At the DFT (r2SCAN) level, potassium zinc cadmium hydride (K6ZnCdH10) (I-42m) (-2% biaxial strain in the (001) plane) shows an a of 7.377 angstrom, a cell length c of 11.57 angstrom, a density of 2.228 g/cm3, an average nearest-neighbor distance ⟨d_NN⟩ of 2.165 angstrom, a minimum first-shell coordination distance d_min of H of 1.650 angstrom and a maximum first-shell bond length around hydrogen of 2.892 angstrom. According to EAM (force field), W7Ni intermetallic (Im-3m) has a mean atomic volume of 16 Å3/atom. According to DFT (LDA), Rb3N (Pm-3m) has an elastic stiffness constant C44 of 3.21 GPa, a Poisson's ratio (Hill) of 0.388, an isotropic aggregate V_P of 2.429 km s⁻¹, a transverse wave speed c_T in a polycrystalline solid of 1.039 km s⁻¹ and an elastic-constant Debye temperature T_D of 97.63 K. At the AM05 level, Y3CoAg2 (P4/mmm) (remark: doubtful: it includes the strain energy of another functional's geometry) shows a heat of formation of -0.2 eV per atom. At the PBEsol+D3 level, BI3 (P6_3/m) (at 8 GPa) shows an elastic stiffness constant C33 of 78.19 GPa, an elastic stiffness constant C44 of 17.30 GPa and a Poisson's ratio (Hill) of 0.279. At the WC level, Co3Ni5 intermetallic (Pmm2) shows a density of states within about 0.2 eV of the Fermi energy of 1.252 states/eV per atom, a spin polarization near the Fermi level of -75.15 % and a maximum local spin moment of 1.701 μB. According to r2SCAN0, calcium hydride (CaH2) (Fm-3m) has a mean atomic volume of 13 Å3/atom. Measurements on CaH2 (Pnma) find a volume of 12.25 Å³/atom (150 K, diffraction). At the hybrid DFT (HSE06) level, K2ScAlF4Cl4 (I4/mmm) shows a computed direct gap E_g,dir of 6.119 eV. According to DFT (r2SCAN), Mn3Sn intermetallic (P6_3/mmc) (+1.2% shear strain between [0001] and [1-100]) has a density of states within about 0.2 eV of the Fermi energy of 0.793 states/eV per atom, a spin polarization near the Fermi level of -53.64 % and a maximum local spin moment of 3.828 μB. Experimentally, unstrained Mn3Sn (P63/mmc) has an ordered moment of 3 μB (for Mn, by neutron diffraction). At the DFT-PBEsol level, calcium carbide (CaC2) (I4/mmm) shows a directionally averaged hole effective mass (harmonic mean) of 2.456 m_e. According to DFT (LDA), lanthanum nickel vanadium oxide (La2NiVO6) (R-3) (at 4.5 GPa) has a density of states within about 0.2 eV of the Fermi energy of 0.490 states/eV per atom, a spin polarization near the Fermi level of -97.99 % and a maximum local spin moment of 1.278 μB. According to DFT (r2SCAN), Mg3BN3 (P4/mmm) (+1.5% biaxial strain in the (100) plane) (remark: without LO-TO splitting) has a top zone-centre optical mode of 1753 cm-1. At the DFT-PBEsol level, potassium sodium copper sulfide (KNaCu2S2) (Cm) (Cm order with 64% unlike pairs) (remark: doubtful: it relaxed to a cell whose proportions differ from the given one's by over 8%) shows a total energy with respect to the Imm2-ordered phase of -0.013 meV/atom. According to DD-RSH-CAM, C14H10Br2 (P2_1/c) (at 0.5 GPa) has a computed electronic band gap of 6.1 eV. At the TM level, cubic perovskite SrNbO3 shows a mean atomic volume of 13 Å3/atom. Measurements on SrNbO3 (Pnma) find a volume of 13.07 Å³/atom (diffraction). According to rVV10, C18H10Cl2O2S2 (P-1) (-1.2% uniaxial strain along [100]) has a mean atomic volume of 11 Å3/atom. As measured, unstrained C18H10Cl2O2S2 (P-1) has a volume of 11.20 Å³/atom (130 K, diffraction).